Simulation summary

Cu<sub>2</sub>LuLaO<sub>2</sub>Se<sub>2</sub> [P4mm] (uniaxial [100] strain of -2.4%, laterally clamped) was studied in r2SCAN, where its calculated lowest direct bandgap equals 1.539 eV.
stannite SnCu<sub>2</sub>BeS<sub>4</sub> was studied in HSE12, where its calculated lowest direct bandgap equals 1.766 eV.
Within HSE06, AlGa<sub>3</sub>In<sub>2</sub>P<sub>6</sub> [Pmm2] (in the unit cell of In<sub>2</sub>Ga<sub>3</sub>AlAs<sub>6</sub>) is found to have a calculated lowest direct bandgap of 1.416 eV.
Within HSE06, stannite-type HgCu<sub>2</sub>SiTe<sub>4</sub> (under uniaxial strain of +1.6% in the [100] direction) is found to have a calculated lowest direct bandgap of 0.771 eV.
Within HSE06, Ca4Al3GaAs4O4 [P1] is found to have a calculated lowest direct bandgap of 2.741 eV and a m<sub>h</sub>* (harmonic average over directions) of 0.694 m₀.
In4Al3Sb7 [R3m] was studied in HSE06, where its calculated lowest direct bandgap equals 0.922 eV.
Within GW (G0W0 from PBE), PtS2 [R-3m] (-1.2% biaxial strain in the (0001) plane) is found to have a calculated lowest direct bandgap of 1.466 eV.
CdCu<sub>2</sub>SiSTe<sub>2</sub>Se [Cm] (applied [100]–[010] shear of +3.6%) was studied in HSE06, where its calculated lowest direct bandgap equals 1.258 eV, its total energy per atom referenced to zero strain equals 1.595 meV atom⁻¹ and its shear stress τ equals 0.579 GPa.
LiNbO2 [P63/mmc] (-3% uniaxial strain along [11-20]) was studied in r2SCAN+D3(BJ)-ATM, where its calculated lowest direct bandgap equals 1.662 eV.
Within M08-HX, Rb<sub>3</sub>KCl<sub>4</sub>F<sub>4</sub> [Amm2] (applied [001]–[100] shear of +1.8%) is found to have a calculated lowest direct bandgap of 7.848 eV.
ZnAgNO<sub>4</sub> [I-4] was studied in HSE06, where its calculated lowest direct bandgap equals 3.989 eV.
GaInSc<sub>2</sub>O<sub>6</sub> [P-3m1] (P = 6 GPa) was studied in HSE06, where its calculated lowest direct bandgap equals 4.021 eV.
Within HSE06, cadmium silicon diphosphide [Pna2<sub>1</sub>] is found to have a calculated lowest direct bandgap of 2.443 eV. In experiments on CdSiP2 (chalcopyrite, I-42d), the smallest direct gap is 2.71 eV (90 K, thermoreflectance).
wurtzite cadmium(II) selenide [P6<sub>3</sub>mc] (-2% equibiaxial strain in (10-10)) was studied in HSEsol, where its calculated lowest direct bandgap equals 1.480 eV, its total energy per atom referenced to zero strain equals 5.234 meV atom⁻¹ and its average in-plane stress (σ<sub>xx</sub> + σ<sub>yy</sub>)/2 (tensile > 0) equals -1.489 GPa. As measured, unstrained CdSe (α, P63mc) has a band gap of 1.74 eV (298 K).
CuSrH<sub>3</sub> [Cmc2<sub>1</sub>] was studied in HSE06, where its calculated lowest direct bandgap equals 2.069 eV.
NbLaCa<sub>2</sub>O<sub>6</sub> [R3] (P = 8 GPa) was studied in RS-DDH, where its calculated lowest direct bandgap equals 6.149 eV.
Within LAK, In<sub>2</sub>ScYN<sub>4</sub> [Pmm2] (under uniaxial strain of -3% in the [001] direction) is found to have a calculated lowest direct bandgap of 2.656 eV.
Within r2SCAN, Cd2HgZnSe3S [Pmm2] (+2.4% biaxial strain in the (001) plane) is found to have a calculated lowest direct bandgap of 0.689 eV.
Within DD-r2SCANH, Al<sub>2</sub>GaYN<sub>4</sub> [Pmm2] (under uniaxial strain of +2.4% in the [010] direction) is found to have a calculated lowest direct bandgap of 4.115 eV.
wolframite-type indium orthotantalate (applied [100]–[010] shear of +4.5%) was studied in HSE06, where its calculated lowest direct bandgap equals 5.466 eV.
Within HSEsol, CdNaAs [F-43m] is found to have a calculated lowest direct bandgap of 0.240 eV.
BiLaO<sub>2</sub>Se [I4mm] (in the unit cell of LaBiO<sub>2</sub>Te) was studied in HSE06, where its calculated lowest direct bandgap equals 1.752 eV.
AlSc<sub>6</sub>YN<sub>8</sub> [Cmmm] was studied in GW (G0W0 from HSE06), where its calculated lowest direct bandgap equals 1.228 eV.
Within LC-ωPBE, zinc-blende magnesium telluride (under uniaxial strain of -1.2% in the [110] direction) is found to have a calculated lowest direct bandgap of 7.823 eV. In experiments on unstrained MgTe (F-43m), the band gap is 3.5 eV (quoted in the Experimental column of Table 1).